| formula | space group | case | theory | remark | result | lab value |
|---|---|---|---|---|---|---|
| MnNb2O6 | P4_2/mnm | - | GGA-PBEsol | - | volume 11.5 Å³/atom | MnNb2O6 (Pbcn): volume 11.73 Å³/atom (diffraction) |
| PbBe2Ge2 | P4/nmm | +1.5% [100] uniaxial strain | LDA | doubtful: the k-mesh, or the interpolation on it, may be too coarse | density of states within about 0.2 eV of the Fermi level 0.219 states/eV per atom | - |
| Al2NP | P-6m2 | - | rVV10 | - | hole mass (harmonic mean over directions) 1.409 m_e | - |
| Sn2AsBr | Pmn2_1 | biaxial ε∥ = +2%, (010) plane | rev-vdW-DF2 | - | volume 30.1 Å³/atom | - |